crystal; symmetry; case; theory; remark; result; measured
GeHfO3; Pm-3m; on the lattice of GeTiO3; PBEsol; -; "⟨dNN⟩ 2.078 Å; mean bond length between the Hf site and its 6 nearest neighbours 1.919 Å"; -
HfO6SnSr2; P4/m, No. 83; uniaxially strained by +1.6% along [100]; PBE; doubtful; CBM effective mass 0.37 m_0; -
C2SiW; P3m1, No. 156; -; r2SCAN; -; density of states within about 0.2 eV of the Fermi energy 0.371 states/eV per atom; -
AlGaTa2; Pmmm, No. 47; (001) plane strained biaxially by -0.75%; PBEsol; -; "longest Al–X distance (X = first-shell neighbor) 2.848 Å; strain along the (001) plane normal 0.353 %"; -
As2Cd2Sr; P-3m1, No. 164; -; HSE03; -; calculated lowest direct bandgap 0.673 eV; -
Ba2Mn5Sr; Ama2, No. 40; -; PBE; -; volume per atom 26.2 Å³/atom; -
zinc-blende HgSe; -; (111) plane strained biaxially by +1.2%; MACE-MPA-0 (machine-learned potential); -; volume per atom 31.6 Å³/atom; unstrained HgSe (F-43m): volume = 28.07 Å³/atom (diffraction)
AlGaIn2P4; P-4m2, No. 115; -; PET-OMat-S (machine-learned potential); -; volume per atom 23.5 Å³/atom; -
Zn2SSe; P-4m2; -; Stillinger-Weber (force field); -; "shear modulus (VRH average) 35.23 GPa; E_VRH 92.76 GPa; c11 122.0 GPa; c12 55.14 GPa; c13 69.57 GPa; c33 127.8 GPa"; -
SnSe; -; sheet; PBE; doubtful: the cell's symmetry or starting geometry may have kept it from a lower structure; "hole effective mass (harmonic mean over directions) 0.090 m_0; average in-plane Young's modulus Y2D 47.46 N/m"; -
B3C3Fe23; R3m, No. 160; -; PBE; -; total magnetic moment per atom 1.65 Bohr magnetons per atom; -
Fe6Mn11Tb2; R-3m, No. 166; -; PBE; -; "lattice parameter along the a axis 8.195 Å; c 12.47 Å"; -